Formula; Symmetry; System; Method; Volume [Å3/atom]; measured
trigonal Sn2Si3C4Ge; P3m1, #156; -2.25% biaxial strain in the (0001) plane; rev-vdW-DF2; 14.0; -
tetragonal MgCu6Zn; P4/mmm, #123; -1.6% biaxial strain in the (110) plane; CHGNet 0.3.0 (machine-learned potential); 12.7; -
ilmenite MgSnO3; -; at 2.5 GPa; PBEsol; 11.2; -
L12 TaIr3; Pm-3m, #221; -; vdW-DF2; 16.2; volume 14.70 Å³/atom (diffraction)
rhombohedral TaMo3; R-3m, #166; -; MACE-MPA-0 (machine-learned potential); 16.3; -
orthorhombic Cd2ZnSTe2; Imm2, #44; -; Stillinger-Weber (force field); 28.8; -
WMo3S5Se3; Cm; +0.75% biaxial strain in the (100) plane; PET-MAD-S 1.6+D3(BJ) (machine-learned potential); 19.1; -
rhombohedral Cd3SSe2; R3, #146; +2% biaxial strain in the (0001) plane; r2SCAN; 28.3; -
SrVN2; P21/c; -; PBEsol; 14.6; -
cubic TiSiO4; F-43m, #216; -; LAK; 20.7; -
monoclinic Cd3ZnSe4; Pm, #6; +1.6% uniaxial strain along [100]; r2SCAN; 27.4; -
Nb6AlSiC4; P-6m2; -; MACE-MPA-0 (machine-learned potential); 13.4; -
HfTi3O8; P2/m; -; SevenNet-0 (machine-learned potential); 11.2; -
orthorhombic Ag3Cu3Sn2; Pmm2, #25; +1% biaxial strain in the (001) plane; LDA; 15.7; -
MgZn3O4; Cm; +1.2% biaxial strain in the (100) plane; MACE-MPA-0 (machine-learned potential); 12.5; -
half-Heusler LiMgBi; -; -; vdW-DF-cx; 26.5; -